Calculated properties

Calculations on gamma-Ge3N4 with the learned potential PET-MAD, at its own relaxed structure and not DFT's yield a volume in a learned potential, at its own relaxed structure of 9.87 Å³ per atom, a formation energy in a learned potential, at its own relaxed structures of -0.043 eV per atom and an energy above rivals in a learned potential, at its own relaxed structures of 113 meV per atom. Measurements on Ge3N4 (phase not stated) find a formation enthalpy of -61.9 kJ/mol (298 K).

With the learned potential PET-MAD, at its own relaxed structure and not DFT's, we obtain for orthorhombic IrBi2O6 (space group No. 29) a volume in a learned potential, at its own relaxed structure of 12.69 Å³ per atom, a formation energy in a learned potential, at its own relaxed structures of -1.068 eV per atom and an energy above rivals in a learned potential, at its own relaxed structures of -2 meV per atom.

Calculations on triclinic ZrAg2S3 (space group No. 2) with the learned potential PET-MAD, at its own relaxed structure and not DFT's yield a volume in a learned potential, at its own relaxed structure of 21.02 Å³ per atom, a formation energy in a learned potential, at its own relaxed structures of -0.941 eV per atom and an energy above rivals in a learned potential, at its own relaxed structures of 16 meV per atom.

Calculations on trigonal AlFe2 (space group No. 164) with the learned potential PET-OMATPES, at its own relaxed structure and not DFT's yield a volume in a learned potential, at its own relaxed structure of 12.26 Å³ per atom, a formation energy in a learned potential, at its own relaxed structures of -0.231 eV per atom and an energy above rivals in a learned potential, at its own relaxed structures of -23 meV per atom.

Calculations on trigonal AlFe (space group No. 164) with the learned potential PET-OMATPES, at its own relaxed structure and not DFT's yield a volume in a learned potential, at its own relaxed structure of 12.58 Å³ per atom, a formation energy in a learned potential, at its own relaxed structures of -0.204 eV per atom and an energy above rivals in a learned potential, at its own relaxed structures of 43 meV per atom. Measurements on AlFe (Pm-3m) find a volume of 12.32 Å³/atom (diffraction). Measurements on AlFe (Pm-3m) find a formation enthalpy of -51.04 kJ/mol (298 K).

With the learned potential PET-MAD, at its own relaxed structure and not DFT's, we obtain for triclinic Li4O3 (space group No. 2) a volume in a learned potential, at its own relaxed structure of 8.45 Å³ per atom, a formation energy in a learned potential, at its own relaxed structures of -1.676 eV per atom and an energy above rivals in a learned potential, at its own relaxed structures of 61 meV per atom.

Calculations on Sc2ZrSnO6 (space group P-1) with the learned potential PET-MAD, at its own relaxed structure and not DFT's yield a volume in a learned potential, at its own relaxed structure of 13.41 Å³ per atom, a formation energy in a learned potential, at its own relaxed structures of -3.209 eV per atom and an energy above rivals in a learned potential, at its own relaxed structures of 136 meV per atom.

Calculations on triclinic LuBa2O5 (space group No. 1) with the learned potential PET-MAD, at its own relaxed structure and not DFT's yield a volume in a learned potential, at its own relaxed structure of 17.02 Å³ per atom, a formation energy in a learned potential, at its own relaxed structures of -2.644 eV per atom and an energy above rivals in a learned potential, at its own relaxed structures of 116 meV per atom.

With the learned potential PET-OMATPES, at its own relaxed structure and not DFT's, we obtain for tetragonal Ni2Cu2O5 (space group No. 119) a volume in a learned potential, at its own relaxed structure of 9.80 Å³ per atom, a formation energy in a learned potential, at its own relaxed structures of -0.852 eV per atom and an energy above rivals in a learned potential, at its own relaxed structures of 93 meV per atom.

With the learned potential PET-MAD, at its own relaxed structure and not DFT's, we obtain for monoclinic HfGeAs2 (space group No. 11) a volume in a learned potential, at its own relaxed structure of 19.85 Å³ per atom, a formation energy in a learned potential, at its own relaxed structures of -0.515 eV per atom and an energy above rivals in a learned potential, at its own relaxed structures of 97 meV per atom.

With the learned potential PET-MAD, at its own relaxed structure and not DFT's, we obtain for monoclinic Al2TeS4 (space group No. 12) a volume in a learned potential, at its own relaxed structure of 24.56 Å³ per atom, a formation energy in a learned potential, at its own relaxed structures of -0.837 eV per atom and an energy above rivals in a learned potential, at its own relaxed structures of 52 meV per atom.

Calculations on Zn2Ru2O5 (space group Cmc21) with the learned potential PET-MAD, at its own relaxed structure and not DFT's yield a volume in a learned potential, at its own relaxed structure of 11.24 Å³ per atom, a formation energy in a learned potential, at its own relaxed structures of -1.241 eV per atom and an energy above rivals in a learned potential, at its own relaxed structures of 88 meV per atom.